DFT results

Compound & Space group & System & experiment & Functional & Result \\
\hline
RbMoTeO6 & P312 & (11-20) surface, 5.3 Å film & - & PBEsol+DMFT & highest long-lived on-site d-electron moment in the paramagnetic (PM) phase 0.288 μB; largest instantaneous d-shell magnetic moment 1.606 μB; effective mass enhancement 1.460 \\
MgB₂F₈ & C2/m, No. 12 & nanosheet, 2 layers & - & HSE12s & ionization potential (IP) 12.92 eV \\
TiNbMoCo & Imm2, No. 44 & - & - & AM05 & average DOS within approximately ±0.2 eV of the Fermi level 1.164 states/eV per atom; avg. Fermi velocity v_F 2.769 10⁵ m/s \\
La₂PdAs & Cmcm, No. 63 & (001) face, 6.5 Å film & - & HSEsol & average DOS within approximately ±0.2 eV of the Fermi level 0.615 states/eV per atom \\
SrZn2F6 & P-31m & (11-20) surface, 8.0 Å film & - & DFT-HSE06 & γ_surf 0.52 J/m2 \\
titanium(IV) sulfide & I4₁/amd, No. 141 & In on the Ti site, 1 in 8 & - & DFT-PBEsol & lattice constant a 6.867 Å; unit-cell edge length c 9.774 Å; average nearest-neighbor distance at the 6-coordinate dopant site 2.594 Å; volume change per atom 3.655 % \\
EuIr₂Si₂ & I4/mmm, No. 139 & - & band gap = 0 eV (a metal, no gap) & MGGAC & computed bandgap energy 0.00 eV \\
HfP₂O₆Cl₂ & P3̄m1, No. 164 & - & - & MS2 & m_h* (harmonic average over directions) 4.733 m_0 \\
ZnHfN2 & P3m1 & - & - & DFT-r2SCAN & heat of formation -1.17 eV/atom \\
CrMnSe₄ & - & neutral Mn-on-Cr antisite in a sheet, 36-atom cell & - & DFT-HSE06 & total spin magnetic moment of the cell 32 μB; max. atomic spin moment m_s 3.628 μB \\
ScFe4As2 & P42/mnm & - & - & DFT-PBEsol & average DOS within approximately ±0.4 eV of the Fermi level 0.999 states/eV per atom; DOS spin polarization near E_F 3.14 %; modulus of rigidity (Hill average) 78.64 GPa; modulus of elasticity (Hill average) 204.7 GPa; single-crystal elastic constant C11 267.6 GPa; single-crystal elastic constant C12 151.3 GPa \\
YNpH₄ & P4/mmm, No. 123 & - & - & MACE-MPA-0 (machine-learned potential) & modulus of rigidity (Hill average) 42.05 GPa; modulus of elasticity (Hill average) 107.2 GPa; mixing enthalpy with respect to Fm3̄m NpH₂ and Fm3̄m YH₂ 10.61 meV per atom; VRH Poisson's ratio 0.274; aggregate compressional wave velocity V_P 4.223 km/s; aggregate shear-wave velocity V_S 2.357 km/s \\
NiV2S4 & C2/m & (010) surface, 7.9 Å film & - & TASK & average DOS within approximately ±0.2 eV of the Fermi level 0.621 states/eV per atom \\
V₂Mn₃Ru₃ & R3m, No. 160 & neutral Ru vacancy (site 2 of 3), 32-atom cell, from the pure elements & - & PET-OMat-S (machine-learned potential) & formation energy E_f 2.06 eV \\
CaCdCu₄O₆ & Pmm2, No. 25 & - & - & OFR2 & average DOS within approximately ±0.4 eV of the Fermi level 0.290 states/eV per atom \\
Ge₂SbTe₄ & P1̄, No. 2 & I on the Te site (5-fold site), 1 in 20 & - & OFR2 & average DOS within approximately ±0.4 eV of the Fermi level 0.338 states/eV per atom \\